Compound	Space group	lab value	Method	Remark	Highest Γ-point phonon frequency [cm⁻¹]
half-Heusler TiNiSn	F-43m, #216	highest zone-centre phonon = 255 cm⁻¹ (Raman spectroscopy)	PW91	without LO-TO splitting	243